Computed values

According to DFT-PBE, Ge4 Si3 Sn1 (Pm, No. 6) has a V/N of 24 Å³ per atom.
According to revPBE+D3, ice VIII (dihydrogen monoxide) (I41/amd, No. 141) (-1% biaxial strain parallel to (001)) has a V/N of 6 Å³ per atom. Experimentally, unstrained H2O (I41/amd) has a volume of 6.20 Å³/atom (diffraction).
At the rVV10 level, Mo1 Se1 Te1 (P-6m2, No. 187) shows a V/N of 24 Å³ per atom.
At the DFT-PBE level, Zr3TiN4 (zirconium titanium nitride) (Pmmm, No. 47) (-1.6% biaxial strain parallel to (010)) shows a V/N of 11 Å³ per atom.
According to rev-vdW-DF2, FeNi (Pm-3m) has a V/N of 11 Å³ per atom. In the lab, FeNi (P4/mmm) shows a volume of 11.49 Å³/atom (diffraction).
According to PET-OMAD-S (machine-learned potential), YInGa2O6 (P-3m1) (-1.5% biaxial strain in the (0001) plane) has a V/N of 12 Å³ per atom.
According to DFT (LDA), As2 Pb1 S2 Te2 (R3m, No. 160) has a V/N of 24 Å³ per atom.
According to DFT (LDA), WAg intermetallic (Pm-3m, No. 221) (pressurized to 4 GPa) has a V/N of 15 Å³ per atom.
According to DFT-PBEsol, VAl3O6 (R3) has a V/N of 9 Å³ per atom.
At the DFT-PBEsol level, HfZrTi2Si4 (hafnium zirconium titanium silicide) (Pm, No. 6) (+1.5% [010] uniaxial strain) shows a V/N of 16 Å³ per atom.
According to SevenNet-l3i5 (machine-learned potential), BiTaO4 (bismuth orthotantalate) (I-4m2, No. 119) (pressurized to 5 GPa) has a V/N of 16 Å³ per atom. When BiTaO4 (Pnna) at ambient pressure is measured, the volume is 13.72 Å³/atom (diffraction).
According to DFT (LDA), As1 Cd1 P1 Ti1 (R3m, No. 160) has a V/N of 23 Å³ per atom.
According to DFT (LDA), Sr2ZrTiO6 (strontium zirconium titanium oxide) (P4/mmm, No. 123) (pressurized to 15 GPa) has a V/N of 12 Å³ per atom.
At the DFT-PBEsol level, Hf4TiN5 (I4/mmm) (-0.5% biaxial strain in the (001) plane) shows a V/N of 11 Å³ per atom.
According to DFT-PBE, NdMnSi3 (neodymium manganese silicide) (P63/mmc, No. 194) has a V/N of 17 Å³ per atom.
At the DFT-PBE level, hcp osmium (pressurized to 5 GPa) shows a V/N of 14 Å³ per atom. Experimentally, Os (P63/mmc) at ambient pressure has a volume of 13.99 Å³/atom (diffraction).
According to DFT-PBEsol, Ge1 O6 Si1 Ti1 (P2, No. 3) (-1% biaxial strain parallel to (001)) has a V/N of 17 Å³ per atom.
At the DFT (LDA) level, Ge1 O4 Si1 (P21, No. 4) shows a V/N of 14 Å³ per atom.
According to DFT-PBEsol, CaSrTi2O6 (calcium strontium titanium oxide) (P4/mmm, No. 123) has a V/N of 12 Å³ per atom.
At the DFT-PBEsol level, Mg5Cd3S8 (magnesium cadmium sulfide) (P222, No. 16) (+1% [100] uniaxial strain) shows a V/N of 23 Å³ per atom.
At the PET-OMAD-S (machine-learned potential) level, Al1 As1 In1 P1 (Pmm2, No. 25) shows a V/N of 24 Å³ per atom.
At the WC level, K4ZnBi2 (C2221) shows a V/N of 39 Å³ per atom. When it is measured, the volume is 40.82 Å³/atom (293 K, diffraction).
At the PET-MAD-S 1.6 (machine-learned potential) level, Ge1 Si4 Sn3 (Cm, No. 8) shows a V/N of 26 Å³ per atom.
At the PET-MAD-S 1.6 (machine-learned potential) level, C4 Si3 Ti1 (Pm, No. 6) (pressurized to 3 GPa) shows a V/N of 11 Å³ per atom.
According to DFT-PBEsol, PtAl2 (platinum dialuminide) (P4/mmm, No. 123) has a V/N of 17 Å³ per atom. Experimentally, PtAl2 (Fm-3m) has a volume of 17.20 Å³/atom (diffraction).
According to DFT-PBE, CdHgTe2 (P3m1) has a V/N of 36 Å³ per atom.
At the DFT-PBE level, Ag2PbSnTe4 (silver lead tin telluride) (I-4, No. 82) (-0.8% biaxial strain parallel to (001)) shows a V/N of 38 Å³ per atom.
At the DFT-PBEsol level, Ca3ZnF8 (calcium zinc fluoride) (Cmmm, No. 65) (-3.6% biaxial strain parallel to (100)) shows a V/N of 14 Å³ per atom.
At the PET-OMat-S (machine-learned potential) level, TiMoCo2Si2 (titanium molybdenum cobalt silicide) (P21/m, No. 11) shows a V/N of 13 Å³ per atom.
At the PBE+D3(BJ) level, InVP2I2 (Pm) shows a V/N of 25 Å³ per atom.
At the r²SCAN+rVV10 level, Cd1 Se3 Te3 Zn5 (P3m1, No. 156) shows a V/N of 26 Å³ per atom.
At the MACE-MPA-0 (machine-learned potential) level, O4 Si1 Sn1 (C2, No. 5) (-0.75% [010] uniaxial strain) shows a V/N of 19 Å³ per atom.